With PBEsol, we obtain for SrAgBi (P-6m2) a formation energy of -0.56 eV/atom.

With PET-OMat-S (machine-learned potential), we obtain for trigonal ordered CdS<sub>0.375</sub>Se<sub>0.125</sub>Te<sub>0.5</sub> (P3m1, #156) an average volume per atom of 31.6 Å³ per atom.

Calculations on orthorhombic ordered Ga<sub>0.75</sub>Al<sub>0.25</sub>P<sub>0.25</sub>As<sub>0.75</sub> (Pmm2, #25) with LDA yield a calculated minimum direct band gap of 1.026 eV.

Calculations on HgZnCd2Te4 (Pmm2) with PET-OMAD-S (machine-learned potential) yield a polycrystalline shear modulus in the Voigt-Reuss-Hill approximation of 14.81 GPa, a Young's modulus (Voigt–Reuss–Hill average) of 39.76 GPa, a maximum zone-centre vibrational frequency of the computational cell of 175.5 cm-1, a mixing enthalpy with respect to Pmm2 HgZn<sub>3</sub>Te<sub>4</sub> and Pmm2 HgCd<sub>3</sub>Te<sub>4</sub> of 4.040 meV atom⁻¹, a Poisson's ratio (Voigt–Reuss–Hill average) of 0.343 and a polycrystalline longitudinal elastic wave velocity v<sub>l</sub> of 3.118 km s⁻¹.

Calculations on rhombohedral Ge<sub>7</sub>STe<sub>6</sub> (R-3m, #166) with PBEsol (remark: without LO-TO splitting) yield a highest phonon wavenumber at q = 0 (without LO–TO splitting) of 204 cm-1.

With PBEsol, we obtain for TaCoCuAl (Pmm2) a crystal density of 10.23 g cm⁻³, an average nearest-neighbor distance of 2.436 Å, an a-axis length of 2.718 Å, a b-axis lattice constant of 3.846 Å, a unit-cell edge length c of 5.129 Å and a mean bond length between the Ta site and its 12 nearest neighbours of 2.706 Å.

Calculations on cubic Fe<sub>2</sub>Pr (Fd-3m, #227) with PBEsol (remark: doubtful) yield a total magnetic moment per atom of 0.35 μB per atom.

With SCAN+rVV10, we obtain for monoclinic O<sub>4</sub>Rb<sub>4</sub>Ru (C2/m, #12) a highest spin magnetic moment among all atomic sites of 1.328 μ_B.

With HSE06, we obtain for orthorhombic GaSc<sub>3</sub>Si<sub>2</sub> (Immm, #71) a calculated E<sub>gap</sub> of 0.00 eV.

Calculations on tetragonal BaMn<sub>2</sub>Sn<sub>2</sub> (I4/mmm, #139) with LDA yield an average volume per atom of 23.5 Å³ per atom.

With HSE06, we obtain for trigonal MgO<sub>3</sub>Zn<sub>2</sub> (P3m1, #156) (+2% equibiaxial strain in (0001)) a calculated E<sub>gap</sub> of 2.78 eV. Measurements on MgO3Zn2 (alloy, P63mc) find a band gap of 3.99 eV (film, optical transmission).

With SevenNet-l3i5 (machine-learned potential), we obtain for Hf3PtCu2 (P4/mmm) a polycrystalline shear modulus in the Voigt-Reuss-Hill approximation of 31.55 GPa, a Young's modulus (Voigt–Reuss–Hill average) of 88.41 GPa, a single-crystal elastic constant C11 of 177.2 GPa, a single-crystal elastic constant C12 of 131.2 GPa, a single-crystal elastic constant C13 of 138.7 GPa and a single-crystal elastic constant C33 of 170.0 GPa.